Calculated properties

ZnTe (space group P6<sub>4</sub>22), Cd<sub>Zn</sub> center, 1 out of 12 / HSE06 / theoretical widest gap near the Fermi level 1.220 eV / theoretical gap between filled and empty levels 1.220 eV [expt.: undoped ZnTe (F-43m): band gap 2.39 eV (2 K)]
GaAl<sub>2</sub>P<sub>3</sub> (space group Pmm2) / LAK / theoretical widest gap near the Fermi level 2.336 eV / theoretical gap between filled and empty levels 2.336 eV
ScSbO<sub>4</sub> (space group C2/c), neutral V<sub>O</sub> center (next to 2 Sb and 1 Sc), 24 atoms per supercell / HSE06 / theoretical widest gap near the Fermi level 3.310 eV / theoretical gap between filled and empty levels 3.310 eV
AgZn<sub>2</sub>AlTe<sub>4</sub> (space group I-42m) / evGW0@r2SCAN / theoretical widest gap near the Fermi level 2.129 eV / theoretical gap between filled and empty levels 2.129 eV
MgCd<sub>2</sub>Hg<sub>2</sub>S<sub>5</sub> (space group Imm2), neutral S<sub>i</sub> center, 30 atoms per supercell / HSE03 / theoretical widest gap near the Fermi level 1.281 eV / theoretical gap between filled and empty levels 1.281 eV
In5Ga3As8 (space group P3m1), neutral Ga-on-In antisite (site 3 of 3), 32-atom cell / HSE06 / theoretical widest gap near the Fermi level 0.459 eV / theoretical gap between filled and empty levels 0.459 eV
Mg<sub>2</sub>SiO<sub>4</sub> (space group Fd-3m), Re<sub>Mg</sub> center, 1 out of 8 / DD-r2SCANH (remark: doubtful) / theoretical widest gap near the Fermi level 4.001 eV [expt.: undoped Mg2SiO4 (forsterite, Pnma): band gap 8.8 eV (298 K, approximate value)]
BaAgSb (space group P-6m2), Bi<sub>Sb</sub> center (site 2 of 2), 1 out of 12 / SCAN0 (remark: doubtful) / theoretical widest gap near the Fermi level 1.227 eV / theoretical gap between filled and empty levels 1.227 eV
In<sub>2</sub>ZrF<sub>6</sub> (space group C2/m), O<sub>F</sub> center (site 1 of 2), 1 out of 18 / HISS (remark: doubtful) / theoretical widest gap near the Fermi level 1.483 eV
Pt<sub>2</sub>SSe (space group P-4m2) / LAK / theoretical widest gap near the Fermi level 0.649 eV / theoretical gap between filled and empty levels 0.649 eV
ferroelectric LiNbO<sub>3</sub> (space group R3c), Te<sub>Li</sub> center, 1 out of 8 / PBEsol (remark: doubtful: the moment doesn't fit the electron count, so bands are partly filled on this k-mesh) / theoretical widest gap near the Fermi level 2.209 eV / theoretical gap between filled and empty levels 0.000 eV [expt.: undoped LiNbO3 (R3c): optical gap 3.78 eV]
CsAlSe2 (space group Ama2), Cd substituting for Al, 1 in 8 / r2SCAN0 / theoretical widest gap near the Fermi level 3.479 eV / net spin moment of the cell 1 μB / largest spin moment on one atom 0.162 μB
Be<sub>2</sub>Si<sub>2</sub>P<sub>3</sub>As (space group C2), Sb<sub>As</sub> center, 1 out of 6 / r2SCAN+D3(BJ) / theoretical widest gap near the Fermi level 1.185 eV / theoretical gap between filled and empty levels 1.185 eV
YSc<sub>2</sub>N<sub>3</sub> (space group Cmcm), Si<sub>N</sub> center (next to 2 Sc and 3 Y), 1 out of 18 / HSE06 / theoretical widest gap near the Fermi level 1.026 eV / theoretical gap between filled and empty levels 1.026 eV / net spin moment of the cell 1 μB / largest spin moment on one atom 0.359 μB
kyanite (Al2SiO5) (space group P-1) / r2SCANh / theoretical widest gap near the Fermi level 7.585 eV / theoretical gap between filled and empty levels 7.585 eV [expt.: band gap 9.4 eV (kyanite, 300 K, normal-incidence specular reflectance)]
PtSSe, sheet / HSE06 / theoretical widest gap near the Fermi level 2.135 eV / theoretical gap between filled and empty levels 2.135 eV